We ran PBEsol on CoPdLa2Si4 [Amm2] (at 16 GPa) and found that its V/N is 16.3 A^3/atom.
When orthorhombic nickel monosilicide [Pnma] (at 10 GPa) is calculated with PBE, the V/N is 11.6 A^3/atom. As measured, NiSi (Pnma) at ambient pressure has a volume of 12.15 Å³/atom (diffraction).
When ZrSr2O4 [Pbam] is calculated with rigid-ion Morse (force field), the V/N is 15.4 A^3/atom.
When Zr2S2SeTe [P3m1] is calculated with PBE+D3(BJ), the V/N is 23.8 A^3/atom.
When alpha-tungsten is calculated with CHGNet 0.3.0 (machine-learned potential), the V/N is 16.2 A^3/atom. Experimentally, it has a volume of 15.85 Å³/atom (diffraction).
When LuYZrTa [Pmm2] (at 4 GPa) is calculated with PBEsol, the V/N is 22.5 A^3/atom.
When boron phosphide [P63/mmc] is calculated with LDA, the V/N is 15.3 A^3/atom. Experimentally, BP (F-43m) has a volume of 11.77 Å³/atom (diffraction).
We ran PBEsol on pyrite-type zinc disulfide and found that its V/N is 16.9 A^3/atom.